Simulation summary

Formula & Space group & Case & Functional & Result & measured \\
\hline
CaBeSi & No. 194 & - & r2SCAN+rVV10 & ΔH$_f$ -0.4 eV per atom & - \\
TlSbS2 & R-3m & - & optB86b-vdW & volume per atom 26 Å³ per atom & TlSbS2 (P-1): volume = 26.66 Å³/atom (diffraction) \\
Sr$_3$O(O$_2$)$_2$ & No. 12 & - & DFT (r2SCAN) & r2SCAN high-frequency relative permittivity 3.24 & - \\
rhombohedral NaAsF$_6$ & No. 148 & - & DFT (r2SCAN) & theoretical density 3.25 g/cc; E$_{hull}$ (compound itself excluded from the hull) -184 meV/atom; cohesive energy 3.74 eV per atom & - \\
Cu$_2$HgF$_8$ & No. 97 & - & r2SCAN+rVV10 & ΔH$_f$ -1.6 eV per atom & - \\
CaY3Pd4 & Im-3m & - & DFT (PBEsol) & total magnetic moment per atom 0.0 μB per atom & - \\
CaMn$_2$As$_2$ & No. 164 & - & DFT (r2SCAN) & volume per atom 22 Å³ per atom & - \\
LiPt$_2$Hg & No. 123 & - & DFT (PBEsol) & total magnetic moment per atom 0.0 μB per atom & - \\
Mg$_6$SbPN$_2$ & No. 139 & - & DFT (r2SCAN) & volume per atom 15 Å³ per atom & - \\
SiAsCl & No. 31 & - & r2SCAN, of the electrons alone & optical birefringence 0.463; refractive index 2.450 & - \\
RaAsS$_3$ & No. 12 & - & r2SCAN+rVV10 & volume per atom 28 Å³ per atom & - \\
ordered MgCuGe$_{0.5}$Si$_{0.5}$ & No. 99 & - & DFT (r2SCAN) & e-ph-limited resistivity at 300 K, minimised over current direction 6.92 uOhm cm; resistivity anisotropy ρ$_{max}$/ρ$_{min}$ 1.84; Ziman resistivity ρ$_e$-ph at T = 77 K (r²SCAN) 1.10 uOhm cm; temperature coefficient of resistivity (TCR) due to electron-phonon scattering at 300 K, calculated with r2SCAN 0.376 % per K; Drude momentum relaxation time at T = 300 K calculated with r²SCAN 16.1 fs; r2SCAN plasma frequency 6.10 eV & - \\
TlSbF$_6$ & No. 148 & - & r2SCAN+rVV10 & dn_avg/dP 22.00 10⁻³ per GPa; largest stress-optical coefficient 13.69 per TPa; maximum acousto-optic figure of merit M$_2$ for longitudinal waves 21.1 10⁻¹⁵ s³/kg; maximum Brillouin figure of merit n⁷p²/(ρv) 192.3 10⁻⁹ m² s/kg & - \\
CaAuAs & P63/mmc & - & hybrid DFT (HSE06) & computed band-gap energy 0.0 eV & - \\
Cs$_2$BaCeO$_4$ & No. 12 & - & DFT (r2SCAN) & volume per atom 21 Å³ per atom & - \\
CaPd$_2$As$_2$ & No. 139 & - & PBEsol, fully quasi-harmonic & full-QHA α$_V$/3 at 300 K (PBEsol) 18.8 ppm/°C & - \\
KInBi$_2$ & No. 140 & - & r2SCAN+rVV10 & total magnetic moment per atom 0.0 μB per atom & - \\
Pt2AgIn & I4/mmm & - & DFT (r2SCAN) & theoretical density 15.25 g/cc; cohesive energy 4.53 eV per atom; total density of states (TDOS) at E$_F$ 0.265 per eV per atom & - \\
Sb(SO4)F & Cc & element: Sb & DFT (r2SCAN) & difference between the highest and lowest ¹²¹Sb site isomer shifts 0.00 mm/s; quadrupolar coupling at the ¹²¹Sb nucleus 17.53 mm/s & - \\
YbCrN$_2$ & No. 166 & - & PET-OMat & MLIP-predicted thermal pressure coefficient αK_T at 300 K 3.97 MPa/K & - \\
Li$_4$BN$_2$(N$_3$) & No. 10 & - & DFT (r2SCAN) & computed band-gap energy 2.7 eV & - \\
K$_2$PdBr$_2$F$_2$ & No. 65 & - & DFT (r2SCAN) & ΔH$_f$ -1.8 eV per atom & - \\
PaIrGa2 & Cmcm & - & DFT (r2SCAN) & total magnetic moment per atom 0.0 μB per atom & - \\
Nb$_4$CoBe & No. 124 & - & r2SCAN with the coupling to phonons & r2SCAN Sommerfeld coefficient 33.64 mJ/(mol K²) & - \\